Simulation summary

Crystal & Symmetry & Case & Functional & Remark & Result & experiment \\
\hline
Ge2 O8 Sn1 Ti1 & #65 & - & PBEsol & - & static relative permittivity 23 & - \\
PbSi & I$\bar{4}$m2 & - & PET-OMAD-S (machine-learned potential) & - & mean atomic volume 24 Å^3/atom & - \\
TaWS$_2$Se$_2$ & P$\bar{6}$m2 & - & LDA & - & DOS near E$_F$ (about ±0.2 eV) 0.461 states/eV per atom & - \\
Cu3Ni3In2Sb2 & Pmm2 & -3.6% biaxial strain in the (001) plane & r2SCAN & doubtful: the k-mesh, or the interpolation on it, may be too coarse & DOS near E$_F$ (about ±0.2 eV) 0.333 states/eV per atom & - \\
Cs3IBr2 & P-6m2 & - & PET-MAD-S 1.6 (machine-learned potential) & - & mean atomic volume 52 Å^3/atom & - \\
PdPtSbBi & P3m1 & - & PET-OMAD-S (machine-learned potential) & - & mean atomic volume 21 Å^3/atom & - \\
Pt2Mo-type VNi2 & Immm & -0.5% biaxial strain in the (100) plane & r2SCAN & - & avg. Fermi velocity v$_F$ 3.536 10⁵ m/s; energy difference ΔE with respect to the unstrained lattice 0.812 meV atom⁻¹; average in-plane stress (tensile positive) -2.042 GPa & - \\
wurtzite GaN & P6$_3$mc & - & SCAN & - & mean atomic volume 12 Å^3/atom & volume 11.52 Å³/atom (diffraction) \\
YInAlN$_3$ & P3m1 & - & GW (G0W0 from PBE) & - & calculated direct band gap 2.775 eV & - \\
Sr$_2$HfLaO$_6$ & Fm$\bar{3}$m & - & r2SCAN & - & DOS near E$_F$ (about ±0.2 eV) 0.710 states/eV per atom & - \\
TiCoNi2Al2 & Amm2 & - & MACE-MPA-0 (machine-learned potential) & without LO-TO splitting & top zone-centre optical mode 349 cm⁻¹ & - \\
LaOs$_4$Sb$_{12}$ & Im$\bar{3}$ & pressure: 6 GPa & PET-OMAD-S (machine-learned potential) & - & mean atomic volume 22 Å^3/atom & - \\
Na$_3$OCl & Pm$\bar{3}$m & +1% biaxial strain parallel to (111) & TASK & - & m$_e$* 0.46 m_0 & - \\
Zr$_2$Zn & I4/mmm & - & PBE & - & DOS near E$_F$ (about ±0.2 eV) 1.093 states/eV per atom; avg. Fermi velocity v$_F$ 3.157 10⁵ m/s; G$_{Hill}$ 35.01 GPa; aggregate Young's modulus Y (VRH) 93.83 GPa; elastic constant C$_{11}$ 135.2 GPa; elastic constant C$_{12}$ 70.23 GPa & - \\
Zn4Te3S & Cc & P1 order with 42% unlike pairs & LAK & doubtful: it includes the strain energy of another functional's geometry & E$_f$ -0.6 eV/atom & - \\
InAl$_3$C$_3$ & P$\bar{6}$m2 & +1% uniaxial deformation along [0001], cell otherwise fixed & LDA & - & calculated energy band gap 0.0 eV & - \\
Si$_6$C$_5$Ge & P3m1 & pressure: 4.5 GPa & PBEsol & - & calculated energy band gap 0.0 eV & - \\
ordered TiSi$_{0.5}$Ge$_{0.5}$ & Pmmm & [100] axis strained uniaxially by -0.8% & LDA & - & DOS near E$_F$ (about ±0.2 eV) 0.590 states/eV per atom & - \\
Al$_2$B$_3$N$_5$ & Cm & -3% biaxial strain parallel to (001) & PBE & - & energy difference ΔE with respect to the unstrained lattice 29.01 meV atom⁻¹; average in-plane stress (tensile positive) -17.38 GPa & - \\
In$_2$GaAlN$_4$ & Cm & - & AM05 & - & direction-averaged hole mass m$_h$ (harmonic mean) 0.250 m_0 & - \\
rhombohedral graphite (C) & - & -2% biaxial strain parallel to (0001) & rev-vdW-DF2 & without LO-TO splitting & top zone-centre optical mode 1680 cm⁻¹ & unstrained C (diamond, Fd-3m): highest zone-centre phonon 1332.3 cm⁻¹ (Raman) \\
ordered SnTe$_{0.5}$Se$_{0.5}$ & Pmc2$_1$ & constrained to the Ge$_2$TeSe lattice & rVV10 & - & mean nearest-neighbour (NN) spacing 2.838 Å; mean distance between the tin site and the 3 closest atoms 2.893 Å & - \\
Ti$_5$Ga$_4$ & P6$_3$/mcm & [0001] axis strained uniaxially by +3% & PW91 & - & DOS near E$_F$ (about ±0.4 eV) 1.105 states/eV per atom & - \\
Bi2Te2S & - & sheet, +3.6% uniaxial strain along a shortest lattice vector & r2SCAN & - & m$_e$* 0.11 m_0 & - \\
cuprite Cu$_2$O & - & [001] axis strained uniaxially by -0.75% & LDA+U & - & mean atomic volume 12 Å^3/atom & unstrained Cu2O (Pn-3m): volume 12.96 Å³/atom (diffraction) \\
Li$_4$TiO$_4$ & Cmcm & [001] axis strained uniaxially by -0.5% & PBE & doubtful & direction-averaged hole mass m$_h$ (harmonic mean) 2.410 m_0 & - \\
Ce1 Cu2 Ge2 & #139 & - & PBEsol & - & mean atomic volume 17 Å^3/atom & - \\
SnLaSbTe$_4$ & - & free-standing 2D crystal & revTPSS & doubtful & CBM depth below vacuum 5.4 eV & - \\
HfNbC$_2$ & P4/mmm & - & PBE & - & min. optical phonon freq. at Γ (imag. as negative) 185.9 cm⁻¹ & - \\
CdHfO$_3$ & C2/m & - & LDA & - & E$_f$ -2.8 eV/atom & - \\
Be$_3$Ga & P$\bar{6}$m2 & - & PBEsol & - & min. optical phonon freq. at Γ (imag. as negative) 69.80 cm⁻¹ & - \\
BeCe$_2$As$_2$Te & P$\bar{6}$m2 & - & PBEsol & doubtful & DOS near E$_F$ (about ±0.2 eV) 2.253 states/eV per atom; near-E$_F$ spin polarization 97.35 % & - \\